Computed values

When CuBi (space group P63/mmc) (+2.4% uniaxial strain along [1-100]) is calculated with PBEsol, the cell volume per atom is 20.9 Å^3/atom. Experiment gives InTe (Fm-3m) a volume of 29.22 Å³/atom (diffraction). We ran LDA on InTe (space group C2/m) and found that its cell volume per atom is 29.5 Å^3/atom. We ran SevenNet-0 (machine-learned potential) on tetragonal Mn6AuZnN2 (space group P4/mmm) and found that its cell volume per atom is 11.8 Å^3/atom. When orthorhombic ordered CsCl0.6Br0.4 (space group Cmmm) (+2% uniaxial strain parallel to [010]) is calculated with PBEsol, the cell volume per atom is 36.0 Å^3/atom. We ran SevenNet-0 (machine-learned potential) on monoclinic Zr4RuPt3Si4 (space group Pm) (+1% uniaxial strain parallel to [010]) and found that its cell volume per atom is 16.6 Å^3/atom. We ran r2SCAN on orthorhombic GaAlNSb (space group Pmm2) and found that its cell volume per atom is 18.4 Å^3/atom. In the lab, AlPO4 (P3121) at ambient pressure shows a volume of 12.89 Å³/atom (diffraction). We ran PBE on berlinite aluminium orthophosphate (space group P3_221) (under 20 GPa) and found that its cell volume per atom is 9.9 Å^3/atom. When orthorhombic MnNiF4 (space group Cmmm) is calculated with PBEsol, the cell volume per atom is 11.8 Å^3/atom. Experimentally, unstrained CsCl (Pm-3m) has a volume of 35.04 Å³/atom (diffraction). We ran AM05 on cubic caesium chloride (CsCl) (space group Pm-3m) (biaxially strained by -3% in the (110) plane) and found that its cell volume per atom is 33.8 Å^3/atom. When tetragonal La2ZnVO6 (space group P4/mmm) is calculated with MACE-MPA-0 (machine-learned potential), the cell volume per atom is 12.2 Å^3/atom. We ran PBE+D4 on rhombohedral KHgBr3 (space group R-3c) and found that its cell volume per atom is 32.7 Å^3/atom. When trigonal ordered Sc0.5Ga0.5N (space group P3m1) is calculated with PBEsol, the cell volume per atom is 12.8 Å^3/atom. When rhombohedral ordered Na0.25Li1.75O (space group R-3m) is calculated with MACE-MPA-0 (machine-learned potential), the cell volume per atom is 13.7 Å^3/atom. We ran PBE on Mg12NiGeSi4 (space group P-62m) and found that its cell volume per atom is 19.3 Å^3/atom. When FeCoMn2 (space group F-43m) (+1% biaxial strain in the (111) plane) is calculated with PBE, the cell volume per atom is 11.6 Å^3/atom. When tetragonal ordered Hf0.5Zr0.5N (space group P4/mmm) is calculated with PBEsol, the cell volume per atom is 11.6 Å^3/atom. When cubic ordered Sn0.75Ge0.25Te (space group Pm-3m) is calculated with PBE, the cell volume per atom is 31.5 Å^3/atom. When Cd2YNbO6 (space group Cc) is calculated with r2SCAN, the cell volume per atom is 14.8 Å^3/atom. We ran PBE on ScTiC2 (space group R-3m) and found that its cell volume per atom is 11.4 Å^3/atom. We ran PBE on monoclinic Hf4AuCuAl6 (space group C2/m) and found that its cell volume per atom is 17.1 Å^3/atom. Experimentally, unstrained TiN (Fm-3m) has a volume of 9.49 Å³/atom (diffraction). We ran GFN1-xTB (tight binding) on rock-salt TiN (space group Fm-3m) (+0.8% uniaxial strain along [001]) and found that its cell volume per atom is 9.2 Å^3/atom. When hexagonal Ti2AlN (space group P6_3/mmc) is calculated with PBEsol, the cell volume per atom is 12.9 Å^3/atom. We ran MACE-MPA-0 (machine-learned potential) on rhombohedral Zn2HfSiO6 (space group R3) and found that its cell volume per atom is 10.6 Å^3/atom. When Ba2TiCrO6 (space group P3m1) is calculated with PBE+U, the cell volume per atom is 13.3 Å^3/atom.